r²SCAN+U predicts that Ca3 Cr2 O6 (C2/m) (remark: the magnetic order is undecided) has a largest site-resolved magnetic moment of 2.46 Bohr magnetons, a μ_0M_s of 0.00 T and an energy of the lowest non-ferromagnetic order relative to the ferromagnetic state of 0.0 meV per magnetic atom. DFT-r2SCAN predicts that B2 Ni2 Ta1 (I4/mmm) (remark: the magnetic order is undecided) has a largest site-resolved magnetic moment of 0.16 Bohr magnetons, a μ_0M_s of 0.00 T, a modulus of the electron spin polarization P(EF) of 0.0 % and an energy of the lowest non-ferromagnetic order relative to the ferromagnetic state of -0.9 meV per magnetic atom. r²SCAN+U gives Ge1 Mn2 O6 (P4_2/mnm) a largest site-resolved magnetic moment of 2.54 Bohr magnetons, a μ_0M_s of 0.00 T and an energy of the lowest non-ferromagnetic order relative to the ferromagnetic state of -18.3 meV per magnetic atom. r²SCAN+U gives Na2NiFe2O5 (C2/m) a largest site-resolved magnetic moment of 3.88 Bohr magnetons, a μ_0M_s of 0.00 T and an energy of the lowest non-ferromagnetic order relative to the ferromagnetic state of -66 meV per magnetic atom. DFT-r2SCAN predicts that EuAsO4 (Cmcm) has a largest site-resolved magnetic moment of 5.96 Bohr magnetons, a μ_0M_s of 0.79 T and an energy of the lowest non-ferromagnetic order relative to the ferromagnetic state of 2 meV per magnetic atom. PBE+U gives wurtzite manganese(II) oxide a largest site-resolved magnetic moment of 4.05 Bohr magnetons, a μ_0M_s of 0.00 T and an energy of the lowest non-ferromagnetic order relative to the ferromagnetic state of -114 meV per magnetic atom. In the lab, MnO (rocksalt with rhombohedral distortion below the Neel temperature, Fm-3m) shows an ordered moment of 4.892 μB (for Mn). DFT-PBE gives Ba2GdSbO6 (Fm-3m) a largest site-resolved magnetic moment of 6.77 Bohr magnetons, a μ_0M_s of 0.00 T and an energy of the lowest non-ferromagnetic order relative to the ferromagnetic state of -1 meV per magnetic atom. DFT-r2SCAN predicts that Gd3AuAl5 (P-62m) (remark: the magnetic order is undecided) has a largest site-resolved magnetic moment of 7.15 Bohr magnetons, a μ_0M_s of 0.00 T, a modulus of the electron spin polarization P(EF) of 0.0 % and an energy of the lowest non-ferromagnetic order relative to the ferromagnetic state of -16 meV per magnetic atom. r²SCAN+U predicts that O3 Rb2 V1 (Cmcm) (remark: the magnetic order is undecided) has a largest site-resolved magnetic moment of 0.75 Bohr magnetons, a μ_0M_s of 0.11 T and an energy of the lowest non-ferromagnetic order relative to the ferromagnetic state of 0.0 meV per magnetic atom. r²SCAN+U gives Li4CoFe3O8 (P1) a largest site-resolved magnetic moment of 3.71 Bohr magnetons, a μ_0M_s of 0.07 T and an energy of the lowest non-ferromagnetic order relative to the ferromagnetic state of -237 meV per magnetic atom. r²SCAN+U predicts that Ba3VO5 (I4/mcm) (remark: the magnetic order is undecided) has a largest site-resolved magnetic moment of 0.71 Bohr magnetons, a μ_0M_s of 0.00 T and an energy of the lowest non-ferromagnetic order relative to the ferromagnetic state of 0.0 meV per magnetic atom. DFT-PBE predicts that Ce1 Ge1 Ti1 (P4/nmm) has a largest site-resolved magnetic moment of 0.73 Bohr magnetons, a μ_0M_s of 0.12 T, a modulus of the electron spin polarization P(EF) of 49 % and an energy of the lowest non-ferromagnetic order relative to the ferromagnetic state of 16 meV per magnetic atom. DFT-PBE predicts that Bi2 Cs6 Hg1 (Fm-3m) has a largest site-resolved magnetic moment of 0.26 Bohr magnetons, a μ_0M_s of 0.03 T, a modulus of the electron spin polarization P(EF) of 32 % and an energy of the lowest non-ferromagnetic order relative to the ferromagnetic state of 13 meV per magnetic atom. DFT-PBE predicts that As2 Eu1 Ni2 (I4/mmm) has a largest site-resolved magnetic moment of 6.68 Bohr magnetons, a μ_0M_s of 0.00 T, a modulus of the electron spin polarization P(EF) of 0.0 % and an energy of the lowest non-ferromagnetic order relative to the ferromagnetic state of -14 meV per magnetic atom. r²SCAN+U gives Ag1 Cr1 F4 (P2_1/c) a largest site-resolved magnetic moment of 2.38 Bohr magnetons, a μ_0M_s of 0.00 T and an energy of the lowest non-ferromagnetic order relative to the ferromagnetic state of -1 meV per magnetic atom. r²SCAN+rVV10 gives Ag3 Cr2 P2 S10 (Cm) (remark: the magnetic order is undecided) a largest site-resolved magnetic moment of 2.61 Bohr magnetons, a μ_0M_s of 0.00 T and an energy of the lowest non-ferromagnetic order relative to the ferromagnetic state of 0.0 meV per magnetic atom. r²SCAN+U predicts that NiVF4 (I-4m2) has a largest site-resolved magnetic moment of 2.26 Bohr magnetons, a μ_0M_s of 0.00 T and an energy of the lowest non-ferromagnetic order relative to the ferromagnetic state of -15 meV per magnetic atom. DFT-PBE gives LaCo2 (P6/mmm) a largest site-resolved magnetic moment of 0.94 Bohr magnetons, a μ_0M_s of 0.00 T, a modulus of the electron spin polarization P(EF) of 0.0 % and an energy of the lowest non-ferromagnetic order relative to the ferromagnetic state of -3 meV per magnetic atom. r²SCAN+U gives Fe1 Mn1 O6 Te1 (P4_2nm) a largest site-resolved magnetic moment of 3.99 Bohr magnetons, a μ_0M_s of 0.12 T and an energy of the lowest non-ferromagnetic order relative to the ferromagnetic state of -59.4 meV per magnetic atom. r²SCAN+U predicts that Cr1 O6 Sc3 (R-3) (remark: the magnetic order is undecided) has a largest site-resolved magnetic moment of 2.46 Bohr magnetons, a μ_0M_s of 0.31 T and an energy of the lowest non-ferromagnetic order relative to the ferromagnetic state of 0.0 meV per magnetic atom. DFT-r2SCAN predicts that Rb2KCrF6 (Fm-3m) has a largest site-resolved magnetic moment of 2.39 Bohr magnetons, a μ_0M_s of 0.20 T and an energy of the lowest non-ferromagnetic order relative to the ferromagnetic state of 0.0 meV per magnetic atom. r²SCAN+U gives Fe1 Na1 O6 Pd2 (P2_1/m) a largest site-resolved magnetic moment of 3.98 Bohr magnetons and a μ_0M_s of 0.00 T. r²SCAN+rVV10 predicts that Bi1 Mn1 Rb1 (P4/nmm) has a largest site-resolved magnetic moment of 4.37 Bohr magnetons, a μ_0M_s of 0.00 T and an energy of the lowest non-ferromagnetic order relative to the ferromagnetic state of -221 meV per magnetic atom. As measured, Bi1 Mn1 Rb1 (P4/nmm) has an ordered moment of 4.24 μB (powder, for Mn, 4.2 K, neutron diffraction). DFT-r2SCAN gives Mn2 Nb1 (P6_3/mmc) a largest site-resolved magnetic moment of 2.98 Bohr magnetons, a μ_0M_s of 0.00 T and a modulus of the electron spin polarization P(EF) of 0.0 %. DFT-r2SCAN gives Al8 Ce1 (I4/mmm) a largest site-resolved magnetic moment of 0.86 Bohr magnetons, a μ_0M_s of 0.00 T, a modulus of the electron spin polarization P(EF) of 0.0 % and an energy of the lowest non-ferromagnetic order relative to the ferromagnetic state of -6 meV per magnetic atom. r²SCAN+U predicts that FeCrTeO6 (P42nm) has a largest site-resolved magnetic moment of 4.01 Bohr magnetons, a μ_0M_s of 0.24 T and an energy of the lowest non-ferromagnetic order relative to the ferromagnetic state of -44 meV per magnetic atom. DFT-r2SCAN gives Cs2Co2O5 (R-3) a largest site-resolved magnetic moment of 2.66 Bohr magnetons, a μ_0M_s of 0.00 T and an energy of the lowest non-ferromagnetic order relative to the ferromagnetic state of -573.4 meV per magnetic atom. DFT-r2SCAN predicts that Bi1 F6 Mo1 (Fm-3m) has a largest site-resolved magnetic moment of 1.73 Bohr magnetons, a μ_0M_s of 0.22 T and an energy of the lowest non-ferromagnetic order relative to the ferromagnetic state of 0.0 meV per magnetic atom. r²SCAN+U gives Na6Li4Cr5F24 (I41/a) (remark: the magnetic order is undecided) a largest site-resolved magnetic moment of 3.09 Bohr magnetons and a μ_0M_s of 0.43 T. r²SCAN+U gives Cr1 O4 Tc1 (P2_1/c) a largest site-resolved magnetic moment of 2.33 Bohr magnetons, a μ_0M_s of 0.00 T and an energy of the lowest non-ferromagnetic order relative to the ferromagnetic state of -19 meV per magnetic atom. r²SCAN+U predicts that Ca5 Mn3 O8 (F222) (remark: the magnetic order is undecided) has a largest site-resolved magnetic moment of 4.30 Bohr magnetons, a μ_0M_s of 0.29 T and an energy of the lowest non-ferromagnetic order relative to the ferromagnetic state of -11 meV per magnetic atom. DFT-HSE06 predicts that Ca2Os2O7 (Fd-3m) has a largest site-resolved magnetic moment of 1.31 Bohr magnetons, a μ_0M_s of 0.00 T and an energy of the lowest non-ferromagnetic order relative to the ferromagnetic state of -174 meV per magnetic atom.